Computed values

According to HSE, α-GeTe ((0001)-plane biaxial strain: -0.8%) has a calculated VBM–CBM gap of 0.54 eV. When unstrained GeTe (distorted rock salt, R3m) is measured, the band gap is 0.6 eV.

According to vdW-DF-C09, GeTi₂O₆ [C222] has a calculated VBM–CBM gap of 3.76 eV.